DFT results

* Ge$_2$BiSb$_3$Se$_8$ (space group Pm): r2SCAN+rVV10 volume 27.3 Å³/atom
* tantalum pentoxide (space group Pmmn), +2.25% (001) biaxial strain: PET-OMat-S (machine-learned potential) volume 14.7 Å³/atom; vs experiment: unstrained Ta2O5 (Pmmm): volume 12.73 Å³/atom (diffraction)
* Ti$_2$Pt$_2$GeSi (space group R3m), +2% (11-20) biaxial strain: GGA-PBEsol volume 17.3 Å³/atom
* BaMn$_2$Sb$_2$ (space group I4/mmm): GGA-PBEsol (remark: not the ground state) volume 24.7 Å³/atom
* PtAl4 (space group Ccce): vdW-DF volume 18.7 Å³/atom
* GaAlN$_2$ (space group R3m): PET-OMAD-S (machine-learned potential) volume 11.7 Å³/atom
* CoTi$_2$ (space group P-3m1): PET-OMat-S (machine-learned potential) volume 14.7 Å³/atom; vs experiment: CoTi2 (Fd-3m): volume 12.70 Å³/atom (diffraction)
* Zn2In2S5 (space group P-3m1): vdW-DF-C09 volume 19.3 Å³/atom; vs experiment: Zn2In2S5 (R3m): volume 22.00 Å³/atom (diffraction)
* BaSrF$_4$ (space group P4/mmm), -1% (100) biaxial strain: GGA-PBE volume 18.4 Å³/atom
* Rb$_2$SnAs$_2$ (space group Ibam): PET-MAD-S 1.6 (machine-learned potential) volume 37.0 Å³/atom; vs experiment: volume 36.15 Å³/atom (diffraction)
* Zn3S2Se (space group P3m1): PET-MAD-S 1.6 (machine-learned potential) volume 20.6 Å³/atom
* FeCo4Ni (space group P3m1), +1% biaxial strain in the (0001) plane: EAM (force field) volume 11.3 Å³/atom
* Ru$_5$Ir (space group P-6m2), uniaxial [1-100] strain of +0.8%: DFT-LDA volume 13.3 Å³/atom
* Cd$_2$AsCl (space group P3m1): PW91 volume 31.0 Å³/atom
* HfTiCSi (space group Pmn2$_1$), -2.4% (001) biaxial strain: SCAN volume 13.5 Å³/atom
* CdHgSe2 (space group P3m1): GGA-PBE volume 30.2 Å³/atom